At the r²SCAN level, Li₂AlF₅ (space group P3̄) shows a magnetization M of 0.00 μB/atom.

At the r2SCAN+U level, Rb₂UTcO₆ (space group Fm3̄m) shows a magnetization M of 0.00 μB/atom.

At the r²SCAN level, β-ferrous hydroxychloride shows a magnetization M of 0.00 μB/atom.

According to r2SCAN+U+rVV10, FeThBr6 (space group P1) (remark: the magnetic order is undecided) has a magnetization M of 0.00 μB/atom.

According to r2SCAN+rVV10, KPd₃Se₃ (space group Imma) has a magnetization M of 0.00 μB/atom.

At the HSE06 level, Y₂Se₂S (space group P2₁/m) shows a magnetization M of 0.00 μB/atom.

According to r2SCAN+rVV10, Ti₅Se₄S₂Cl₈ (space group P1̄) has a magnetization M of 0.00 μB/atom.

According to r2SCAN+D4, phosphorus pentachloride (space group P6₃/mmc) has a magnetization M of 0.00 μB/atom.

At the rev-vdW-DF2 level, LiSbS₂ (space group C2/c) shows a magnetization M of 0.00 μB/atom.

According to r²SCAN, GdAu₂ (space group P6/mmm) has a magnetization M of 2.49 μB/atom.

According to GGA-PBE, CrTa₃Se₆ (space group P6₃22) has a magnetization M of 0.30 μB/atom.

At the r2SCAN+rVV10 level, Pd2ThO6 (space group P-31m) shows a magnetization M of 0.00 μB/atom.

At the r2SCAN+rVV10 level, YMoIBr₅ (space group F222) shows a magnetization M of 0.00 μB/atom.

According to r²SCAN, Pb₃Mo₂F₁₂ (space group P6̄) has a magnetization M of 0.00 μB/atom.

According to r²SCAN, Pt3B (space group P63/mcm) has a magnetization M of 0.00 μB/atom.

At the GGA-PBE level, Ag2Ba2Se3 (space group R-3m) shows a magnetization M of 0.00 μB/atom.

At the r²SCAN level, TiNiSi (space group P6₃mc) shows a magnetization M of 0.00 μB/atom.

At the r²SCAN level, GdPtSi₂ (space group Cmcm) shows a magnetization M of 0.00 μB/atom.

At the r²SCAN level, RbFe2Ni3As2 (space group R-3m) shows a magnetization M of 0.00 μB/atom.

According to r2SCAN+rVV10, CsCaAu3Bi2 (space group P-3m1) has a magnetization M of 0.00 μB/atom.

At the r2SCAN+rVV10 level, chlorine trifluoride (space group P1̄) shows a magnetization M of 0.00 μB/atom.

According to r2SCAN+rVV10, Tl₂BrCl (space group R3̄m) has a magnetization M of 0.00 μB/atom.

At the r²SCAN level, pseudocubic carbon nitride (space group P4̄3m) shows a magnetization M of 0.00 μB/atom.

Experimentally, Ca2CrSbO6 (P21/c) has a saturation moment per atom of 0.236 μB (powder, 5 K, magnetometry). According to r2SCAN+U+rVV10, Ca₂CrSbO₆ (space group P2₁/c) has a magnetization M of 0.30 μB/atom.